First-principles data

Ni3Pt3Ge2Si (space group P-62m) by SG4 → volume 13.1 Å³/atom
dipotassium ditelluride (space group Pbam), (001)-plane biaxial strain: -0.8% by r2SCAN+D3(BJ) → volume 34.2 Å³/atom [experimental value: unstrained KTe (P63/mmc): volume = 42.70 Å³/atom (diffraction)]
AlB2PAs2 (space group Imm2), +1.2% uniaxial strain along [010] by HSE06 → volume 15.8 Å³/atom
beta-silicon nitride, ε_[11-20] = -0.75%, uniaxial by LDA → volume 10.2 Å³/atom [experimental value: unstrained Si3N4 (P63/m): volume = 10.42 Å³/atom (diffraction)]
Ag3Ir (space group Pm-3m) by r²SCAN → volume 16.3 Å³/atom
InRuZr2 (space group P4/mmm), under 8 GPa pressure by TM → volume 18.6 Å³/atom
Ga2AlP2Sb (space group I-4m2) by PBEsol → volume 22.8 Å³/atom
Al2Ga2P3As (space group P3m1) by r2SCAN+rVV10 → volume 20.9 Å³/atom
Cs4Au2PBi (space group Amm2) by r²SCAN → volume 40.0 Å³/atom
ScY5C4 (space group C2/m) by r²SCAN → volume 20.4 Å³/atom
W3B2 (space group P4/mbm) by MS1 → volume 11.4 Å³/atom
MgCd2Ir9 (space group Imm2) by r²SCAN → volume 14.9 Å³/atom
Ga2AgLiTe4 (space group I-4), ε_[110] = +1.2%, uniaxial by r2SCAN+D4 → volume 30.0 Å³/atom
Zn2PtHf (space group Fm-3m) by PBEsol → volume 15.1 Å³/atom
Ti2WPd (space group P4/mmm) by HSE06 → volume 15.7 Å³/atom
GaIn2Sc3 (space group P4/mmm) by TM → volume 20.6 Å³/atom
CaCN2 (space group R-3m) by r²SCAN → volume 14.6 Å³/atom [experimental value: volume = 14.54 Å³/atom (diffraction)]
Al2In3AsSb4 (space group R3m), under 4.5 GPa pressure by r²SCAN → volume 29.2 Å³/atom
sodium diselenide (space group C2/m) by PBEsol → volume 24.2 Å³/atom
ZnSr2O2ClBr (space group I4mm) by GAM → volume 20.6 Å³/atom
AlZn3 (space group I4/mmm) by LDA → volume 14.3 Å³/atom
HfVS3Se (space group P3m1) by r2SCAN+D3(BJ) → volume 20.8 Å³/atom
thallium hexafluoroarsenate (space group R-3) by HSE06 → volume 16.9 Å³/atom
magnesium oxide (space group I4/m) by PBEsol → volume 14.2 Å³/atom [experimental value: MgO (Fm-3m): volume = 9.34 Å³/atom (300 K, diffraction)]